Simulation summary

* CdHgSeTe (R3m, No. 160), (11-20)-oriented surface, film thickness 6.7 Å: PBEsol ionization energy 5.3 eV
* beta-Li5AlO4, (010)-oriented surface, film thickness 6.4 Å: PBEsol CBM depth below vacuum 1.7 eV
* 4H-GaSe, two-dimensional (2D) nanosheet, layer number N = 1: LDA directional harmonic mean hole mass ⟨1/mh*⟩⁻¹ 2.917 m_e
* GeO2 (C2, No. 5), Ga incorporated on the Ge sublattice (Ga_Ge) (site 2 of 3), 1 in every 8 substituted: PBE lattice parameter a 8.010 Å, cell parameter along the b axis 13.00 Å, unit-cell parameter c 5.242 Å, average of the 4 shortest interatomic distances from the doping site 1.838 Å, relative change in volume per atom 2.747 %
* RuFe2Ni3 (P4/mmm, No. 123): PET-OMat-S (machine-learned potential) mean atomic volume 12 A^3/atom
* cubic InN, (110)-oriented surface, film thickness 10.6 Å: PBE+D3 ionization energy 5.2 eV
* AlBN2 (R3m, No. 160), (11-20)-oriented surface, film thickness 8.5 Å: HSE06@PBE CBM depth below vacuum 2.1 eV
* AlGa3P2As2 (Cm): PBEsol mean atomic volume 21 A^3/atom
* MoPt (Pmma, No. 51), (100)-oriented surface, film thickness 6.8 Å: PBE mean NN distance 2.706 Å, film thickness t from the outermost nuclear positions 4.436 Å, shortest nearest-neighbor distance 2.678 Å
* TaVC (P3m1, No. 156), neutral vanadium-on-Ta antisite, 27 atoms per supercell: r²SCAN mean outward relaxation of the nearest neighbours around the defect -0.028 Å, largest displacement magnitude among host-lattice atoms 0.029 Å
* chalcopyrite BeSnP2, (110)-oriented surface, film thickness 5.7 Å: PBE ionization energy 5.2 eV
* CdZn5O6 (P3m1, No. 156), Fe incorporated on the Zn sublattice (Fe_Zn) (site 2 of 5), 1 in every 20 substituted: r²SCAN substitution energy 0.7 eV
* Mo6AlPt (Pm-3): PET-OMat-S (machine-learned potential) bulk modulus B 218 GPa
* ScN, thin (001)-oriented layer, thickness ≈ 9 Å, In substituted for the outermost Sc: PBE ionization energy 4.0 eV
* Fe, thin (110)-oriented layer, thickness ≈ 8 Å, Co substituted for the outermost Fe: PBE calculated band gap 0.0 eV
* Hf2Zr3S10 (C2/m), sheet, 1 layer: PET-OMAD-S+D3(BJ) (machine-learned potential) cleavage energy 0.7 J/m^2
* Sr4As2O (I4/mmm, No. 139), (100)-oriented surface, film thickness 7.3 Å: PBE+D4 (remark: doubtful: it includes the strain energy of another functional's geometry) surface energy per unit area 0.9 J/m^2
* Cd2ZnTe3 (P3m1, No. 156), (11-20)-oriented surface, film thickness 4.6 Å: PBE CBM depth below vacuum 3.4 eV
* Ga6SeS5 (Cm), sheet, 1 layer: PBE0@PBE calculated Eg (direct) 4.021 eV
* ordered Ba0.2Sr0.8 (R-3m, No. 166), neutral Sr self-interstitial (Sr_i), Sr-rich environment, 35 atoms per supercell: optB88-vdW (remark: doubtful: it includes the strain energy of another functional's geometry) defect formation enthalpy ΔHf 1.7 eV
* ordered Sr0.5Ba0.5F2 (P4/mmm, No. 123), neutral F-site vacancy (V_F), 24 atoms per supercell: PW91 (remark: doubtful) total magnetization of the cell 0.000 μB, largest single-site spin moment (m_max) 0.000 μB
* ordered SnS1.5Se0.5 (Cm, No. 8), two-dimensional (2D) nanosheet, number of layers: 2: rev-vdW-DF2 (remark: doubtful) ionization energy 6.3 eV
* Hf2Ge (I4/mcm, No. 140): PBEsol lattice parameter a 6.544 Å, unit-cell parameter c 5.249 Å, density 12.70 g/cm³, mean NN distance 2.742 Å, mean bond length at the Ge site for 10-fold coordination 2.766 Å; vs expt.: a = 6.574, c = 5.361 Å (CuAl2 type)
* NbWReS6, sheet: HSE06@PBE CBM depth below vacuum 4.1 eV
* D022 TaAl3 (I4/mmm): PBE mean atomic volume 16 A^3/atom; vs expt.: volume 15.75 Å³/atom (293 K, diffraction)
* Ba2BiTaO6 (C2/m): AM05 (remark: doubtful: it includes the strain energy of another functional's geometry) formation energy per atom -2.6 eV/atom
* HfTiNi2Sn2 (Pmn21, No. 31): r²SCAN wavenumber of the lowest-lying optical phonon at the Brillouin zone centre (negative if imaginary) 83.95 cm⁻¹
* AlSb (F-43m, No. 216), (110)-oriented surface, film thickness 8.7 Å: HSE06 ionization energy 5.3 eV; vs expt.: ionisation energy 5.22 eV ((110) face)
* InGaAl2N4 (Pm, No. 6): LAK ΔH_mix relative to GaAlN2 (Pmn21) and InAlN2 (Pmn21) 23.86 meV atom⁻¹
* CoNiSi2 (Pmm2, No. 25): PBEsol formation energy per atom -0.6 eV/atom
* ZnInAlS4 (R3m), Ga substituting for In, 1 in 4: PBE+D3(BJ) (remark: doubtful: it includes the strain energy of another functional's geometry) substitution energy 0.3 eV
* Zr3CN2 (P-3m1, No. 164), neutral C-on-N antisite (C_N), 24 atoms per supercell: PBEsol N(E) within ~0.4 eV of EF 0.276 states/eV per atom